With HISS, we obtain for BiSb3S4Te2 (Cm, monoclinic) (-1% uniaxial strain along [010]) a theoretical lowest direct band-gap energy E_dir of 1.056 eV.
With revTPSS, we obtain for GaAl2P3 (Pmn21, orthorhombic) a theoretical lowest direct band-gap energy E_dir of 1.487 eV.
Calculations on monoclinic Ga2S3 (Cc, monoclinic) (-1.5% uniaxial strain along [010]) with DFT-HSE06 yield a theoretical lowest direct band-gap energy E_dir of 2.924 eV, a strain energy per atom of 0.838 meV atom⁻¹ and a uniaxial stress σ (positive in tension) of -0.797 GPa. In experiments on unstrained Ga2S3 (monoclinic, Cc), the band gap is 3.05 eV (single crystal, 300 K, thermoreflectance).
With r2SCAN+D3(BJ), we obtain for GeBiTe3 (R-3, rhombohedral) a theoretical lowest direct band-gap energy E_dir of 0.653 eV.
Calculations on BaCu2S2 (I41/amd, tetragonal) with rSCAN yield a theoretical lowest direct band-gap energy E_dir of 1.790 eV. In experiments on BaCu2S2 (α, Pnma), the band gap is 2.3 eV.
With DFT (LDA), we obtain for Ga4TeSeS2 (Cm, monoclinic) (+2% biaxial strain in the (100) plane) a theoretical lowest direct band-gap energy E_dir of 0.321 eV.
With DFT-HSE06, we obtain for In2Ga3As4Sb (R3m) (on the lattice of In2Ga3P4Sb) a theoretical lowest direct band-gap energy E_dir of 0.437 eV.
Calculations on Rb2CdGeSe4 (I-42m, tetragonal) (on the lattice of K2CdGeSe4) with DFT-r2SCAN yield a theoretical lowest direct band-gap energy E_dir of 2.367 eV.
With PBEsol+D3, we obtain for CH2ClF (P21, monoclinic) a theoretical lowest direct band-gap energy E_dir of 5.970 eV.
With HISS, we obtain for Pb3CdSeTe3 (Amm2, orthorhombic) a theoretical lowest direct band-gap energy E_dir of 1.179 eV, a direction-averaged hole mass m_h (harmonic mean) of 0.159 m_e, a G_VRH of 16.48 GPa, an E_VRH of 41.49 GPa, a Poisson's ratio (Voigt–Reuss–Hill average) of 0.259 and a longitudinal wave speed c_L in a polycrystal of 2.602 km s⁻¹.
With PBEsol+D3(BJ), we obtain for BeAl2Te4 (I-4, tetragonal) a theoretical lowest direct band-gap energy E_dir of 1.879 eV.
Calculations on GaSc3Se3Te3 (Pm, monoclinic) with DFT-HSE06 yield a theoretical lowest direct band-gap energy E_dir of 1.302 eV.
Calculations on SrIn2Se4 (I422) (on the lattice of CaIn2Se4) with HSE12s yield a theoretical lowest direct band-gap energy E_dir of 2.831 eV.
Calculations on SnSi2 (I-4m2, tetragonal) (at 6 GPa) with DFT-HSE06 yield a theoretical lowest direct band-gap energy E_dir of 0.748 eV.
With HISS, we obtain for Mg3Hg3S4Te2 (P3m1, trigonal) a theoretical lowest direct band-gap energy E_dir of 0.865 eV and a direction-averaged hole mass m_h (harmonic mean) of 0.456 m_e.
Calculations on Mg2SeTe (R-3m) with r2SCAN+D3(BJ) yield a theoretical lowest direct band-gap energy E_dir of 2.007 eV.
With evGW0@r2SCAN, we obtain for Si2C3 (C2/m, monoclinic) a theoretical lowest direct band-gap energy E_dir of 2.351 eV.
With HSE06+D3, we obtain for ZrSe2Br2 (C2/m, monoclinic) (-2.4% biaxial strain in the (001) plane) a theoretical lowest direct band-gap energy E_dir of 2.123 eV, a strain energy per atom of 9.279 meV atom⁻¹ and an average in-plane stress (tensile positive) of -2.212 GPa.
Calculations on TiSi2C3 (P3m1, trigonal) (+1% biaxial strain in the (10-10) plane) with DFT-r2SCAN yield a theoretical lowest direct band-gap energy E_dir of 1.475 eV.
Calculations on MgHg3SeTe2S (Pm) with HISS yield a theoretical lowest direct band-gap energy E_dir of 0.439 eV and a direction-averaged hole mass m_h (harmonic mean) of 0.181 m_e.
With DFT-r2SCAN, we obtain for Sn2Pb3S3Se2 (R-3m, rhombohedral) a theoretical lowest direct band-gap energy E_dir of 0.201 eV.
With MN15-L, we obtain for CaMgSe2 (P4/mmm, tetragonal) (-1.5% biaxial strain in the (100) plane) a theoretical lowest direct band-gap energy E_dir of 2.607 eV.
Calculations on TiSi3C4 (P-4m2, tetragonal) (at 4 GPa) with AK13 yield a theoretical lowest direct band-gap energy E_dir of 2.021 eV.
Calculations on ScOBr (P4/nmm, tetragonal) with DFT-HSE06 yield a theoretical lowest direct band-gap energy E_dir of 5.123 eV.